Crystal, Symmetry, Case, Theory, Remark, Result, measured
copper iron selenide (CuFeSe₂), "P3m1, #156", "(11-20) surface, 5.9 Å thick film", DFT-PBE, -, mean NN distance 2.340 Å; slab thickness between the outermost nuclei 4.556 Å; minimum interatomic distance 2.323 Å, -
TiMoC, P3m1, -, DFT-PBEsol, -, calculated bandgap 0.00 eV, -
ordered Ta₂.₅Nb₀.₅Sb, "P-4m2, #115", -, DFT-r2SCAN, -, density of states within about 0.4 eV of the Fermi energy 0.430 states/eV per atom; alloy formation enthalpy from the Pm-3n parent compounds Nb₃Sb and Ta₃Sb 0.295 meV/atom, -
Zn₃Pb₅O₈, "P4mm, #99", -, r2SCAN+rVV10, -, calculated largest spacing between adjacent energy levels near the Fermi level 0.813 eV; calculated energy gap between occupied and unoccupied states 0.813 eV, -
B20 RuGe, P213, "Si substituting for Ge, 1 in 16", DFT-PBEsol, -, "length of lattice vector a 4.822 Å; ⟨dNN⟩ (dopant site, 13-fold coordination) 2.759 Å; relative change in volume per atom -0.483 %", -
AuCuAl2, P21/m, "Cd substituting for Au, 1 in 8", DFT-PBEsol, -, substitution energy E_sub 1.16 eV, -
AlTaTe₄, "P2/m, #10", "two-dimensional (2D) nanosheet, layer number N = 1", DFT-r2SCAN, -, vacuum work function 4.99 eV, -
WMoS2Te2, Cm, "sheet, 1 layer", DFT (LDA), -, ionisation energy 5.21 eV, -
AgCuIn4, I422, -, DFT-r2SCAN, doubtful: it includes the strain energy of another functional's geometry, formation energy from the elements -0.01 eV/atom, -
Na₄Li₂CdCl₈, "I4/mmm, #139", -, PBE+D3(BJ), doubtful: it includes the strain energy of another functional's geometry, formation energy from the elements -1.78 eV/atom, -
(010) HfZrTiN₃ surface, "Imm2, #44", 8.9 Å thick film, DFT-PBEsol, -, mean NN distance 2.127 Å; slab thickness between the outermost nuclei 6.780 Å; minimum interatomic distance 2.038 Å, -
CaS, F-43m, -, DFT-PBE, -, length of lattice vector a 6.308 Å, -
ordered W₀.₅Mo₀.₅O₃, "Amm2, #38", "two-dimensional (2D) nanosheet, layer number N = 1", rVV10, doubtful: the gap is so narrow that the bands may be crossed or inverted, calculated smallest direct gap 0.894 eV, -
Li₂TaNbO₆, "R3, #146", -, vdW-DF2, -, GH 35.59 GPa; Hill Young's modulus EH 93.14 GPa; alloy formation enthalpy from the R-3 parent compounds LiNbO₃ and LiTaO₃ 0.711 meV/atom; VRH Poisson's ratio 0.308; polycrystalline longitudinal sound velocity 4.915 km s⁻¹; isotropic aggregate VS 2.587 km s⁻¹, -
Y₂TaNbO₈, "P-1, #2", -, DFT-PBE, doubtful: the cell and its end members may not have kept one structure, alloy formation enthalpy from the P21/c parent compounds YNbO₄ and YTaO₄ 0.214 meV/atom, -
2H-tantalum disulfide, -, "two-dimensional (2D) nanosheet, 3-layer stack", PBE+D3(BJ), -, vacuum work function 5.93 eV, TaS2 (P63/mmc): work function = 5.6 eV